Simulation summary

When Ti2ZrRuN4 (P-6m2, no. 187) (at 3 GPa) is calculated with r2SCAN+SOC, the DOS within ~0.2 eV of EF is 0.712 states/eV per atom.
We ran DFT-LDA on In5GeS4 (I4/m, no. 87) and found that its DOS within ~0.2 eV of EF is 0.258 states/eV per atom.
We ran r2SCAN meta-GGA on Lu2ZnSi (P4/mmm, no. 123) (remark: doubtful) and found that its DOS within ~0.2 eV of EF is 0.451 states/eV per atom.
When BaNi3 (R-3m, no. 166) (+3% biaxial strain in the (0001) plane) is calculated with AM05, the DOS within ~0.2 eV of EF is 1.206 states/eV per atom and the mean Fermi velocity ⟨vF⟩ is 2.215 10⁵ m/s.
When Ag4NiIn3 (P2/m, no. 10) is calculated with WC, the DOS within ~0.2 eV of EF is 0.332 states/eV per atom.
We ran rVV10 on TiSe2 (R3m, no. 160) and found that its DOS within ~0.2 eV of EF is 0.715 states/eV per atom and its mean Fermi velocity ⟨vF⟩ is 1.488 10⁵ m/s.
We ran r2SCAN-L on TaNb2MoC4 (Cm, no. 8) (+5.4% shear strain between [100] and [010]) and found that its DOS within ~0.2 eV of EF is 0.287 states/eV per atom.
We ran DFT (PBEsol) on Hf2TiCrN4 (Pmm2, no. 25) (-0.8% biaxial strain in the (100) plane) and found that its DOS within ~0.2 eV of EF is 0.392 states/eV per atom, its spin polarization ratio near the Fermi energy is 4.43 %, its maximum spin magnetic moment on a single atom is 2.050 Bohr magnetons, its E_strained − E_unstrained is 2.619 meV per atom and its mean in-plane stress σ∥ (positive = tensile) is -4.579 GPa.
When CrAs (I41md, no. 109) (on the lattice of VAs) is calculated with MS1, the DOS within ~0.2 eV of EF is 0.766 states/eV per atom, the mean Fermi velocity ⟨vF⟩ is 2.222 10⁵ m/s, the spin polarization ratio near the Fermi energy is -6.30 % and the maximum spin magnetic moment on a single atom is 2.027 Bohr magnetons. In the lab, unstrained CrAs (MnP type, Pnma) shows an ordered moment of 1.7 μB (for Cr, double helical order).
When FePdAs (P4/nmm) is calculated with r2SCAN meta-GGA, the DOS within ~0.2 eV of EF is 0.683 states/eV per atom, the spin polarization ratio near the Fermi energy is -32.97 % and the maximum spin magnetic moment on a single atom is 2.884 Bohr magnetons.
When RuPt3 (P4/nmm, no. 129) (at 5 GPa) is calculated with revTPSS, the DOS within ~0.2 eV of EF is 1.267 states/eV per atom.
When CsCoS2 (Immm) (-0.75% biaxial strain in the (100) plane) is calculated with r2SCAN meta-GGA, the DOS within ~0.2 eV of EF is 0.406 states/eV per atom, the spin polarization ratio near the Fermi energy is 57.26 %, the maximum spin magnetic moment on a single atom is 2.460 Bohr magnetons, the E_strained − E_unstrained is 0.297 meV per atom and the mean in-plane stress σ∥ (positive = tensile) is -0.216 GPa.
We ran HSE06 hybrid DFT on Mg5RhCu (P4/mmm, no. 123) and found that its DOS within ~0.2 eV of EF is 0.325 states/eV per atom, its Voigt–Reuss–Hill shear modulus is 25.48 GPa, its Young's modulus (Voigt–Reuss–Hill average) is 66.55 GPa, its single-crystal elastic constant C11 is 103.5 GPa, its single-crystal elastic constant C12 is 25.43 GPa and its single-crystal elastic constant C13 is 44.49 GPa.
When Ti2Fe3Al (P4/mmm) (+2% uniaxial strain along [001]) is calculated with WC, the DOS within ~0.2 eV of EF is 0.963 states/eV per atom, the E_strained − E_unstrained is 3.971 meV per atom and the σ (uniaxial, tension positive) is 5.693 GPa.
When HgSiSe (P3m1) (at 1 GPa) is calculated with r2SCAN meta-GGA, the DOS within ~0.2 eV of EF is 0.265 states/eV per atom and the mean Fermi velocity ⟨vF⟩ is 7.268 10⁵ m/s.
We ran DFT (PBEsol) on HfZrZn2Ga4 (I4/mmm, no. 139) (+1% biaxial strain in the (110) plane) and found that its DOS within ~0.2 eV of EF is 0.264 states/eV per atom, its E_strained − E_unstrained is 2.332 meV per atom and its mean in-plane stress σ∥ (positive = tensile) is 2.336 GPa.
We ran HISS on Co3Zn2B2 (Cmmm, no. 65) (on the lattice of Co3Al2B2) and found that its DOS within ~0.2 eV of EF is 0.158 states/eV per atom, its spin polarization ratio near the Fermi energy is 9.48 % and its maximum spin magnetic moment on a single atom is 1.869 Bohr magnetons.
When AlB2 (P6/mmm) (+2.4% shear strain between [11-20] and [1-100]) is calculated with rMS-RPBEl, the DOS within ~0.2 eV of EF is 0.126 states/eV per atom, the E_strained − E_unstrained is 3.624 meV per atom and the shear stress is 5.500 GPa.
When SrPdSn2 (Cmcm, no. 63) is calculated with HSE06 hybrid DFT, the DOS within ~0.2 eV of EF is 0.341 states/eV per atom, the Voigt–Reuss–Hill shear modulus is 26.18 GPa, the Young's modulus (Voigt–Reuss–Hill average) is 68.59 GPa, the ν_VRH is 0.310, the polycrystalline longitudinal sound velocity is 3.724 km s⁻¹ and the vt (polycrystal) is 1.955 km s⁻¹.
When TiRu7 (Fm-3m, no. 225) (on the lattice of TiCo7) is calculated with DFT (PBEsol), the DOS within ~0.2 eV of EF is 0.739 states/eV per atom.
When CrSe (P63/mmc, no. 194) is calculated with r2SCAN meta-GGA, the DOS within ~0.2 eV of EF is 0.357 states/eV per atom, the spin polarization ratio near the Fermi energy is 99.46 % and the maximum spin magnetic moment on a single atom is 3.572 Bohr magnetons. Measurements on it find an ordered moment of 2.9 μB (powder, for Cr, in the basal plane, neutron diffraction).
We ran PBEsol+SOC on Ti3GaC (Pm-3m) and found that its DOS within ~0.2 eV of EF is 0.625 states/eV per atom.
When Mg4Pd3In (P4/mmm) (+1.2% uniaxial strain along [001]) is calculated with r2SCAN meta-GGA, the DOS within ~0.2 eV of EF is 0.315 states/eV per atom.
When Mn6GaGe (P4/mmm, no. 123) is calculated with DFT (PBEsol), the DOS within ~0.2 eV of EF is 0.936 states/eV per atom, the spin polarization ratio near the Fermi energy is -8.24 % and the maximum spin magnetic moment on a single atom is 2.803 Bohr magnetons.
We ran TPSS on VMn2 (I4/mmm) and found that its DOS within ~0.2 eV of EF is 1.147 states/eV per atom and its mean Fermi velocity ⟨vF⟩ is 3.144 10⁵ m/s.
When L12 Fe3Ga (Pm-3m, no. 221) (+2% uniaxial strain along [110], other dimensions held) is calculated with r2SCAN meta-GGA, the DOS within ~0.2 eV of EF is 0.426 states/eV per atom, the mean Fermi velocity ⟨vF⟩ is 3.558 10⁵ m/s, the spin polarization ratio near the Fermi energy is -36.59 %, the maximum spin magnetic moment on a single atom is 2.612 Bohr magnetons, the E_strained − E_unstrained is 4.420 meV per atom and the σ (uniaxial, tension positive) is 5.457 GPa. As measured, unstrained Fe3Ga (Fm-3m) has an ordered moment of 2.18 μB (for Fe, 298 K, site D).
When Ag8Cd (I4/mmm, no. 139) is calculated with DFT-LDA, the DOS within ~0.2 eV of EF is 0.280 states/eV per atom.
When Ti3IrPdIn3 (P-6) is calculated with MS-B86bl, the DOS within ~0.2 eV of EF is 0.692 states/eV per atom.
When Hf6AlGaN2 (Amm2, no. 38) is calculated with WC, the DOS within ~0.2 eV of EF is 0.477 states/eV per atom.
When CuAl3 (P63/mmc, no. 194) (on the lattice of RhAl3) is calculated with DFT-LDA, the DOS within ~0.2 eV of EF is 0.395 states/eV per atom.
We ran r2SCAN meta-GGA on Sr2CaRuO6 (I4/m, no. 87) (-2.4% biaxial strain in the (001) plane, other dimensions held) and found that its DOS within ~0.2 eV of EF is 0.257 states/eV per atom, its spin polarization ratio near the Fermi energy is 99.97 %, its maximum spin magnetic moment on a single atom is 1.178 Bohr magnetons, its E_strained − E_unstrained is 13.74 meV per atom and its mean in-plane stress σ∥ (positive = tensile) is -7.311 GPa.
When Fe2CoB2 (Immm, no. 71) is calculated with r2SCAN meta-GGA, the DOS within ~0.2 eV of EF is 0.593 states/eV per atom, the spin polarization ratio near the Fermi energy is -60.28 % and the maximum spin magnetic moment on a single atom is 2.308 Bohr magnetons.